Simulation summary

Q: What does r²SCAN give for ilmenite-type GeO3Zn in #148 (biaxial ε_∥ = +1.5%, (11-20) plane)?
A: The static dielectric constant is 15.3.

Task: estimate the PET-OMat-S (machine-learned potential) result for AlN2Ti4Zn in #187 (remark: without LO-TO splitting).
Answer: highest zone-center phonon 604 cm⁻¹

Task: estimate the rev-vdW-DF2 result for Ag3Br5Na2 in #12.
Answer: hole mass (harmonic mean over directions) 0.855 m_e

Task: estimate the SCAN result for AsGa3InNP2 in #25 ((001) plane strained biaxially by +3%, remaining dimensions unchanged) (remark: doubtful: the gap is so narrow that the bands may be crossed or inverted).
Answer: theoretical smallest direct gap 0.059 eV

Task: estimate the r²SCAN result for Bi4O7 in P-1 (+1% biaxial strain in the (001) plane).
Answer: lowest optical phonon at the zone centre (negative if imaginary) 46.00 cm⁻¹, mean electronic relative permittivity 6.056 and long-wavelength refractive index (mean over directions) 2.461

Task: estimate the r²SCAN result for As2Nb5P4Ta in #1.
Answer: density 7.727 g/cm³, mean distance to the nearest neighbour 2.551 Å, lattice constant a 4.776 Å, lattice constant b 6.249 Å, lattice constant c 7.547 Å and mean distance from Nb to its 6 nearest neighbours 2.570 Å

Task: estimate the optPBE-vdW result for AlInLa in #194.
Answer: volume 26.6 Å³ per atom

Q: What does SOGGA give for CdHg4Se3Te2 in #44 (biaxial ε_∥ = +1.6%, (001) plane)?
A: The energy relative to the unstrained cell is 1.706 meV/atom and the mean in-plane stress, positive in tension is 0.580 GPa.

Q: What does GGA-PBEsol give for C3Ti2V in #164?
A: The bulk modulus is 288 GPa.

Task: estimate the MACE-MPA-0 (machine-learned potential) result for Te3TlV in #20 (remark: without LO-TO splitting).
Answer: highest zone-center phonon 208 cm⁻¹

Q: What does PET-MAD-S 1.6 (machine-learned potential) give for WC-type MoN (strained +0.75% in shear between [1-100] and [11-20])?
A: The energy relative to the unstrained cell is 0.202 meV/atom and the shear stress is 0.887 GPa.

Q: What does r2SCAN+D3(BJ)-ATM give for HfO4Si in #125?
A: The volume is 9.6 Å³ per atom.
As measured, HfO4Si (I41/amd) has a volume of 10.73 Å³/atom (diffraction).

Task: estimate the r²SCAN result for BiSbZr2 in #160 (uniaxial [0001] strain of -1.5%) (remark: without LO-TO splitting).
Answer: highest zone-center phonon 215 cm⁻¹

Q: What does r²SCAN give for CoMoN2 in #186 (remark: without LO-TO splitting)?
A: The highest zone-center phonon is 834 cm⁻¹.

Task: estimate the PET-MAD-S 1.6 (machine-learned potential) result for Pt4S4Si3Sn in #1.
Answer: volume 17.2 Å³ per atom

Task: estimate the GGA-PBEsol result for Co2FeSi in Fm-3m (-1.2% uniaxial strain along [001]).
Answer: volume 10.7 Å³ per atom